Calculated properties

crystal, symmetry, system, method, remark, result, measured
CuI-V, -, "two-dimensional crystal, 5L", GLLB-SC, -, mean electron mass 0.25 m_e, -
ordered InP0.25As0.75, #38, "neutral As antisite on the In site (As_{In}) (next to 2 As and 2 P), 32-atom supercell, referenced to the pure elements", PBE, -, defect formation energy 1.63 eV, -
Lu2Pd2In (100) surface, #127, 11.3 Å slab, LDA (VWN), doubtful: it includes the strain energy of another functional's geometry, surface energy 1.58 J/m2, -
ordered Ba0.75Sr0.25Si2, #12, "Ge dopant on a Si site (Ge_{Si}) (site 3 of 4), 1 of 24 replaced", PET-MAD-S 1.6 (machine-learned potential), -, substitution energy -0.20 eV, -
ZrTi2Cr2N5, #160, -, r2SCAN, -, density of states within about 0.4 eV of the Fermi level 0.252 states/eV per atom; spin polarisation near the Fermi level -16.40 %; largest spin moment on one atom 2.253 μB, -
Al5PAs4, R3m, "(11-20) surface, 8.0 Å film", rev-vdW-DF2, -, electron affinity 4.39 eV, -
Si2CGe (11-20) surface, #160, 8.4 Å slab, PBE+D3(BJ), -, calculated band gap 0.00 eV, -
Mg3P2, P-3m1, "(0001) surface, 13.0 Å film", PET-OMAD-S (machine-learned potential), -, surface energy 0.73 J/m2, -
AgCu, -, "thin (001)-oriented layer, thickness: approx. 9 Å", PBEsol, -, density of states within about 0.2 eV of the Fermi level 0.286 states/eV per atom, -
ordered Ge0.5Si2.5N4, #6, "C dopant on a N site (C_{N}) (site 5 of 8), doped with 12.5% carbon", PBEsol, -, net spin moment of the cell 1 μB; largest spin moment on one atom 0.339 μB, -
AgP2BiSe6, R-3, "sheet, 3 layers", PBE+D3(BJ), -, calculated smallest direct gap 1.394 eV, "AgP2BiSe6 (R-3): smallest direct gap = 1.67 eV (at 20 K, by thermoreflectance, on a thin flake)"
ordered In0.5Ga0.5P0.5Sb0.5 (11-20) surface, #160, 4.3 Å slab, PBE, -, surface energy 0.22 J/m2, -